Calculated properties

In the lab, Pd (Fm-3m) shows a volume of 14.75 Å³/atom (diffraction). Calculations on Pd in Fm-3m with DFT-PBE yield a V/N of 15 Å3/atom.
With PET-OMAD-S (machine-learned potential), we obtain for full-Heusler LuNi2Sn a bulk elastic modulus of 126 GPa.
With WC, we obtain for hexagonal W-Al compound WAl5 in P6322, no. 182 a DOS near EF (about ±0.4 eV) of 0.187 states/eV per atom.
Calculations on rock salt OSr in Fm-3m, no. 225 (-3% biaxial strain in the (001) plane) with DFT-PBEsol yield a strain energy of 22.60 meV/atom and an average in-plane stress (tensile positive) of -7.679 GPa.
With LAK, we obtain for Al3AsSb2 in P3m1 an orientationally averaged effective hole mass (harmonic average) of 0.219 mₑ, a Voigt–Reuss–Hill shear modulus of 37.19 GPa, an E_Hill of 91.67 GPa, an elastic tensor component C11 of 111.1 GPa and an elastic tensor component C12 of 31.52 GPa.
With r2SCANh, we obtain for trigonal ordered Hg0.5Zn0.5Te in P3m1, no. 156 a calculated smallest direct gap of 0.973 eV.
Calculations on tetragonal cadmium lead selenide (CdPbSe2) in P-4m2, no. 115 with WC yield a conduction-band effective mass of 0.29 mₑ.
With DFT-PBE, we obtain for rutile-type O2Os (+3% biaxial strain in the (001) plane) a DOS near EF (about ±0.2 eV) of 0.630 states/eV per atom.
Calculations on wurtzite MgSe in P63mc, no. 186 (at 6 GPa) with DFT-PBEsol yield a volume change of -9.696 %.
With PET-MAD-S 1.6+D3(BJ) (machine-learned potential), we obtain for trigonal AlBNP in P3m1, no. 156 (-0.5% uniaxial strain along [1-100]) a wavenumber of the lowest-lying optical phonon at the Brillouin zone centre (negative if imaginary) of 196.7 1/cm.
In the lab, Rh (Fm-3m) shows a Poisson's ratio of 0.26 (fcc), a longitudinal speed of sound of 6190 m/s, a transverse speed of sound of 3.64 km/s and a Debye temperature of 480 K (low-temperature value). With DFT-PBEsol, we obtain for face-centered cubic Rh a Poisson's ratio (Voigt–Reuss–Hill average) of 0.254, a polycrystalline longitudinal sound velocity of 6.463 km/s, a shear sound speed (polycrystalline) of 3.710 km/s and an elastic Debye temperature θD of 515.2 K.
When AgInO2 (3-layer polytype, R-3m) at ambient pressure is measured, the highest zone-centre phonon is 614 cm⁻¹ (powder, Raman). Calculations on delafossite AgInO2 in R-3m (at 10 GPa) with DFT-PBEsol (remark: without LO-TO splitting) yield an ω_max(Γ) of 660 1/cm.